Computed values

With r²SCAN, we obtain for ScInAl$_2$N$_4$ (space group P-4m2) (at 5 GPa) a volume of 12.3 Å³/atom.

Calculations on NaLiLaYTe4 (space group P2/m) with DFT-LDA yield a volume of 29.2 Å³/atom.

Calculations on Cd$_2$SnSiP$_4$ (space group I-4) ((110) biaxial strain, ε = +1.2%) with GGA-PBEsol yield a volume of 23.3 Å³/atom.

With r²SCAN, we obtain for KBiF4 (space group No. 141) a volume of 16.2 Å³/atom.

As measured, unstrained CdSe (P63mc) has a volume of 28.05 Å³/atom (diffraction). With r²SCAN-L, we obtain for zincblende CdSe (space group F-43m) ((110) biaxial strain, ε = -1%) a volume of 29.0 Å³/atom.

When Cu2GeSe3 (Cc) is measured, the volume is 21.48 Å³/atom (293 K, diffraction). With PET-MAD-S 1.6 (machine-learned potential), we obtain for orthorhombic Cu$_2$GeSe$_3$ (space group Imm2) a volume of 21.6 Å³/atom.

With HISS, we obtain for Zr$_3$As$_4$ (space group I-43d) a volume of 19.1 Å³/atom.

Calculations on BaPdZnGa (space group Cm) with optPBE-vdW yield a volume of 25.3 Å³/atom.

With GGA-PBEsol, we obtain for Sn3S2Te (space group P-3m1) a volume of 25.9 Å³/atom.

Calculations on HfTiSe$_4$ (space group P2/m) with HSE06+D3(BJ) yield a volume of 22.0 Å³/atom.

Calculations on Al2BiAsTe4 (space group P2/m) with DFT-LDA yield a volume of 26.2 Å³/atom.

Calculations on LiSr$_2$AgO$_4$ (space group P4/mmm) with rVV10 yield a volume of 14.2 Å³/atom.

Calculations on CaLa$_2$Hg$_3$ (space group P4/mmm) with r²SCAN+D3(BJ) yield a volume of 28.1 Å³/atom.

Calculations on MgCu$_4$P$_2$ (space group P4$_2$/mnm) ((001) biaxial strain, ε = -0.8%) with SevenNet-0 (machine-learned potential) yield a volume of 13.4 Å³/atom.

With GGA-PBEsol, we obtain for Ti$_3$GeO$_8$ (space group C2/m) a volume of 10.1 Å³/atom.

When Ir (Fm-3m) is measured, the volume is 14.15 Å³/atom (diffraction). Calculations on hcp Ir with r²SCAN yield a volume of 14.3 Å³/atom.

Calculations on TiTaAl$_2$ (space group P2/m) with BLYP yield a volume of 17.7 Å³/atom.

Calculations on BeAgAuGeS$_4$ (space group I-4) with HSE yield a volume of 19.7 Å³/atom.

Calculations on MgZn$_2$CdSTe$_3$ (space group Pm) with PET-MAD-S 1.6+D3(BJ) (machine-learned potential) yield a volume of 28.2 Å³/atom.

With PET-OMat-S (machine-learned potential), we obtain for MgZn2Se3 (space group I-4m2) (-2% biaxial strain in the (001) plane) a volume of 24.3 Å³/atom.

With r²SCAN, we obtain for Na2HOBr (space group P21/m) a volume of 16.6 Å³/atom.

With GFN1-xTB (tight binding), we obtain for AlB$_4$N$_5$ (space group I-4) a volume of 6.9 Å³/atom.

Calculations on Ti2Ta2Mn (space group Fmmm) with GGA-PBEsol yield a volume of 15.6 Å³/atom.

With r²SCAN, we obtain for YZrZn$_2$ (space group Fm-3m) a volume of 20.4 Å³/atom.

With MS0, we obtain for K$_2$CdBr$_2$Cl$_2$ (space group C2/m) a volume of 31.1 Å³/atom.

Calculations on Ga$_2$Te$_5$ (space group I4/m) (uniaxial [100] strain of +0.75%) with HSE yield a volume of 32.9 Å³/atom.

When NaYS2 (R-3m) is measured, the volume is 22.49 Å³/atom (302 K, diffraction). Calculations on NaYS$_2$ (space group P-3m1) with GGA-PBEsol yield a volume of 22.6 Å³/atom.

With GGA-PBEsol, we obtain for AcGaF$_6$ (space group R-3m) a volume of 12.7 Å³/atom.

Calculations on InAsS (space group P2$_1$/m) (uniaxial [100] strain of +2.4%) with DFT-LDA yield a volume of 21.0 Å³/atom.

When unstrained Ta2O5 (Pmmm) is measured, the volume is 12.73 Å³/atom (diffraction). With r²SCAN, we obtain for Ta$_2$O$_5$ (space group Cmmm) ((100) biaxial strain, ε = +2.4%) a volume of 14.2 Å³/atom.

With GGA-PBEsol, we obtain for Cs$_2$NaAlH$_6$ (space group Fm-3m) a volume of 15.2 Å³/atom.

Calculations on CaMgGe$_3$ (space group Pmn2$_1$) with GGA-PBEsol yield a volume of 24.3 Å³/atom.